{"compound": "L21 SnFeRu2", "method": "DFT-LDA", "average DOS within approximately ±0.2 eV of the Fermi level [states/eV per atom]": 0.830, "average band velocity magnitude at EF [10⁵ m/s]": 3.005, "spin polarization ratio near the Fermi energy [%]": 39.25, "highest spin magnetic moment among all atomic sites [μ_B]": 2.850, "observed": "ordered moment 3.16 μB (for Fe, 15 K, neutron powder diffraction)"}